B2RuY in No. 62, axes b < a < c
functional: r2SCAN
unit cell dimension a: 5.900 angstrom
unit-cell edge length b: 5.307 angstrom
lattice parameter c: 6.354 angstrom

α-molybdenum digermanide, axes b < a < c
functional: r2SCAN
unit cell dimension a: 6.351 angstrom
unit-cell edge length b: 3.459 angstrom
lattice parameter c: 8.576 angstrom
lab value: a = 6.343, b = 3.451, c = 8.582 Å (diffraction, on the paper's own axes)

lanthanum-doped GaN, hexagonal BN-like polymorph with planarity enforced, 8.33% cation-site doping, clamped to the wurtzite phase's (0001) plane at +2% biaxial strain, one quasi-random Ga44La4N48 cell
functional: PBEsol
remark: not checked against measurements
a-axis length: 3.318 angstrom
lattice constant c: 5.004 angstrom

polar Pca2₁ phase of HfO2 with 3.12 cat.% Ba and compensating vacancies on 1.56% of O sites, (001) film at +1% biaxial strain, one quasi-random Hf31BaO63 cell
functional: r2SCAN
remark: not checked against measurements
a-axis length: 5.322 angstrom
unit-cell edge b: 5.083 angstrom
lattice constant c: 5.059 angstrom

Al-doped polar orthorhombic (Pca2_1) HfO2 with Al on 6.25% of cation sites, compensating vacancies on 1.56% and uncompensated vacancies on 1.56% of the O sites, stress-free, one quasi-random Hf30Al2O62 cell
functional: LDA
remark: not checked against measurements
a-axis length: 5.160 angstrom
unit-cell edge b: 4.952 angstrom
lattice constant c: 4.974 angstrom

B-doped zinc-blende Ga0.75Sc0.25N (8.33% of cations replaced), stress-free, one quasi-random Ga32Sc12B4N48 cell
functional: PBEsol
remark: not checked against measurements
a-axis length: 4.531 angstrom

γ-titanium monohydride in No. 131
functional: RPBE
remark: the lattice has imaginary phonons at 295 K in one or more functionals
unit cell dimension a: 2.977 angstrom
lattice parameter c: 4.619 angstrom

scandium-doped GaN, hexagonal BN-like polymorph with planarity enforced, 33.3% cation-site doping, clamped to the wurtzite phase's (0001) plane at -2% biaxial strain, one quasi-random Ga32Sc16N48 cell
functional: LDA
remark: not checked against measurements
a-axis length: 3.204 angstrom
lattice constant c: 4.962 angstrom

CsCl-type LuZn
functional: RPBE
unit cell dimension a: 3.536 angstrom
lab value: a = 3.491 Å (diffraction)

LaNi2Si in No. 166
functional: PBEsol
unit cell dimension a: 3.9712 angstrom
lattice parameter c: 14.8793 angstrom
lab value: a = 4.026, c = 15.066 Å (293 K, diffraction)

180-degree domain wall lying in (010) in ferroelectric Pca21 Zr0.982Si0.018O2, with the tetragonal pattern reversed and the polar layers in register, which is locally Pbca, one random arrangement of 168 sites
functional: r²SCAN+rVV10
a-axis lattice parameter (single domain): 5.280 angstrom
lattice constant b (of a single domain): 5.052 Å
lattice parameter c of a single domain: 5.076 angstrom

Pca2₁ HfO2 with Ce on 12.5% of cation sites, the dopants filling neighbouring cation planes one after another along b, stress-free, Hf28Ce4O64 cell
functional: r²SCAN+rVV10
a-axis length: 5.268 angstrom
unit-cell edge b: 5.077 angstrom
lattice constant c: 5.104 angstrom

hcp zinc
functional: PBEsol
unit cell dimension a: 2.610 angstrom
lattice parameter c: 4.797 angstrom
lab value: a = 2.665, c = 4.947 Å (hcp, 298 K)

substitutionally disordered FCC Cu0.75Ag0.25
functional: r2SCAN
cell parameter a: 3.730 angstrom
average bond length between silver atoms: 2.741 angstrom
Ag-Cu bond length (average): 2.677 angstrom
average bond length between copper atoms: 2.604 angstrom

anatase cell of 8 TiO2 units with 1 Ga and 1 P occupying Ti positions, lowest arrangement found, stress-free, space group P1, the ideal anatase cell's axes a ≤ b
functional: LDA
remark: not checked against measurements
unit-cell dimension a: 3.623 angstrom
cell parameter along the b axis: 3.752 angstrom
lattice parameter c: 9.902 angstrom
cell volume per formula unit: 33.65 Å3
largest deviation of α, β or γ from 90°: 0.4 degrees

LaO3Pd in No. 62, axes c < a < b
functional: r2SCAN
unit cell dimension a: 5.907 angstrom
unit-cell edge length b: 7.830 angstrom
lattice parameter c: 5.624 angstrom
lab value: a = 5.85, b = 7.867, c = 5.59 Å (diffraction, on the paper's own axes)